DFT results

Q: What does PBEsol+SOC give for UAl3 [Pm-3m] (+1.5% uniaxial strain along [001]) (remark: not the ground state)?
A: The magnetization M is 0.44 Bohr magnetons per atom.

Q: What does LC-ωPBE give for PbGeAs2O8 [C2/m] (on the lattice of BaGeAs2O8)?
A: The calculated minimum direct band gap is 10.59 eV.

Task: estimate the PBEsol result for MoB3 [R-3m].
Answer: N(E) within ~0.2 eV of EF 0.117 states/eV per atom, Voigt–Reuss–Hill shear modulus 230.5 GPa, E_Hill 543.8 GPa, elastic stiffness coefficient c11 617.8 GPa, elastic stiffness coefficient c12 110.7 GPa and elastic stiffness coefficient c13 166.8 GPa

Q: What does r2SCAN-L give for In2GaYN4 [Amm2]?
A: The volume per atom is 15.3 Å³/atom.

Q: What does revM06 give for In2Ge2O7 [Fd-3m]?
A: The calculated E_gap is 5.28 eV.
Experiment gives In2Ge2O7 (C2/m) a band gap of 4.43 eV.

Q: What does PBEsol give for MgCu2SiSe4 [I-42m]?
A: The formation energy from the elements is -0.52 eV per atom.

Task: estimate the MACE-MPA-0 (machine-learned potential) result for hexagonal Ni3Sn.
Answer: volume per atom 12.9 Å³/atom
Experiment gives it a volume of 12.89 Å³/atom (diffraction).

Task: estimate the r2SCAN+SOC result for niobium arsenide (NbAs) [Cmcm].
Answer: volume per atom 17.2 Å³/atom
Experiment gives NbAs (I41md) a volume of 17.39 Å³/atom (diffraction).

Task: estimate the HSE06 result for Mg4Co [Ibam].
Answer: calculated E_gap 0.00 eV

Q: What does LDA give for Hf2ReCo3 [P6_3/mmc]?
A: The formation energy from the elements is -0.46 eV per atom.

Task: estimate the HSE06 result for GaIn3AlN5 [R3m].
Answer: calculated E_gap 1.16 eV

Task: estimate the PBEsol result for Pd2AsTe3 [P-3m1].
Answer: formation energy from the elements -0.29 eV per atom

Task: estimate the MEAM (force field) result for CrFe2Ni5 [I4/mmm] (-3% biaxial strain in the (001) plane).
Answer: volume per atom 11.0 Å³/atom

Q: What does r²SCAN give for Pb2CdSn2S5 [R-3m]?
A: The harmonic average of the effective mass of holes over crystal directions is 0.225 m₀.

Task: estimate the HSE06 result for GeTiO3 [P4mm].
Answer: calculated E_gap 2.88 eV

Q: What does r²SCAN give for Ta2Mn3Al [Cmmm] (remark: doubtful: the run may have ended in a false, metastable or unconverged electronic or spin state)?
A: The magnetization M is 0.77 Bohr magnetons per atom.